DD-RSH-CAM run on NaAgCdGeSe4 (I-4) finished: calculated smallest direct gap = 2.338 eV
non-SCC DFTB (tight binding) run on β-cristobalite SiO2 (I-42d), (110) biaxial strain, ε = +1.5% finished: volume = 14.4 Å³ per atom; vs measured: unstrained SiO2 (P3121): volume = 12.62 Å³/atom (diffraction)
rVV10 run on Mg2ZrCu4Ge (P4/mmm) finished: formation energy = -0.07 eV per atom
r²SCAN run on W3NbSi2C6 (P3m1) finished: volume = 12.2 Å³ per atom
r²SCAN run on MnOsAl (P4/nmm) finished: volume = 12.5 Å³ per atom
HSE run on ordered Ta0.5Nb0.5Cr2 (I-4m2) finished: volume = 13.5 Å³ per atom
LDA+U run on ordered Mg0.5Cd0.25Zn0.25Te (P-4m2) finished: hole mass (harmonic mean over directions) = 0.288 m_e, shear modulus (Hill average) = 15.08 GPa, Young's modulus (Hill average) = 40.58 GPa, elastic constant C11 = 69.01 GPa, elastic constant C12 = 24.85 GPa
GGA-PBEsol run on Ti4AgC2Sb (P-6m2) (remark: without LO-TO splitting) finished: highest zone-center phonon = 628 cm⁻¹